Compound; Space group; System; Theory; Result; observed
rock-salt tantalum carbide; No. 225; at 15 GPa; r²SCAN; "density of states within about 0.2 eV of the Fermi energy 0.289 states/eV per atom; Fermi velocity averaged over the Fermi surface 10.32 10⁵ m/s; direction-averaged Drude plasma frequency 8.679 eV; orientationally averaged ρλ figure of merit 6.819 10⁻¹⁶ Ω m²"; TaC (Fm-3m) at ambient pressure: plasma energy 7.9 eV (fit to optical phase data)
Li2AgSn; No. 216; -; r²SCAN; "density of states within about 0.2 eV of the Fermi energy 0.260 states/eV per atom; Fermi velocity averaged over the Fermi surface 10.34 10⁵ m/s"; -